r2SCAN gives tetragonal Cu2HgO4 (copper mercury oxide) [No. 88] a bulk modulus K of 142 GPa. r2SCAN predicts that orthorhombic CsAlGeO4 [No. 28] has a calculated VBM–CBM gap of 3.58 eV. r2SCAN predicts that monoclinic Li2HfO3 (lithium hafnium oxide) [No. 15] has a calculated VBM–CBM gap of 4.93 eV. r²SCAN+rVV10 predicts that the (112) surface of orthorhombic Cd14GeTe16 [No. 25] (remark: may be polar) has a surface formation energy of 0.39 J m⁻². HSE06 gives triclinic Ca3TaF11 (calcium tantalum fluoride) [No. 2] a calculated VBM–CBM gap of 7.09 eV. r2SCAN gives the (301) surface of cubic La2Th2Ge3 (lanthanum thorium germanide) [No. 199] a surface formation energy of 1.12 J m⁻². r2SCAN gives diopside (CaMgSi2O6) a theoretical density of 3.27 g cm⁻³ and an E_coh of 6.21 eV atom⁻¹. Experiment gives it a density of 3.2 g/cm³ (diopside, specific gravity). r2SCAN predicts that triclinic Y3CuO6 (yttrium copper oxide) [No. 2] has a theoretical density of 5.50 g cm⁻³, a signed distance to the hull of all other phases (positive above) of 20 meV/atom and an E_coh of 6.40 eV atom⁻¹. r2SCAN gives the (110) surface of FeCr2O4 [I41/amd] a surface formation energy of 1.47 J m⁻². r2SCAN predicts that monoclinic LaSc3TaCN4 [No. 12] has a formation enthalpy of -1.62 eV atom⁻¹. r2SCAN gives the (2-11) surface of Zn8Ga4NbSb3N16 [P1] (remark: may be polar) a surface formation energy of 1.42 J m⁻². r²SCAN+rVV10 gives trigonal CsCaSiTe3 [No. 162] a shear elastic modulus of 12 GPa and a Young's modulus of 30 GPa. r²SCAN+rVV10 predicts that the (010) surface of monoclinic GaAlSe3 (gallium aluminum selenide) [No. 9] has a surface formation energy of 0.53 J m⁻². HSE06 predicts that tetragonal MgGeN2 [No. 122] has a calculated smallest direct gap of 4.00 eV. In experiments on MgGeN2 (Pna21), the band gap is 4.28 eV (film, optical transmittance). r²SCAN+U gives LiFeVO4 [Imma] a calculated smallest direct gap of 0.92 eV. r2SCAN predicts that orthorhombic Nb2InC (niobium indium carbide) [No. 63] has an average volume per atom of 15.7 Å3/atom.